TiGaTa2C4 [P2/m] | DFT (r2SCAN) | average volume per atom: 10.8 A^3/atom
HgCdSSe [P63mc], on the lattice of HgZnSSe | hybrid DFT (HSE06) (remark: without LO-TO splitting) | highest phonon wavenumber at q = 0 (without LO–TO splitting): 325 cm^-1
wurtzite InP [P63mc] | DFT-PBEsol (remark: doubtful) | one-third of the trace of the high-frequency dielectric tensor: 11.62 | polarization-averaged long-wavelength refractive index: 3.408 [measured: InP (F-43m): electronic permittivity 9.61; InP (zincblende, F-43m): refractive index 3.4 (298 K, near band gap energy)]
SiGe13 [I-4m2] | DFT-PBEsol (remark: without LO-TO splitting) | highest phonon wavenumber at q = 0 (without LO–TO splitting): 387 cm^-1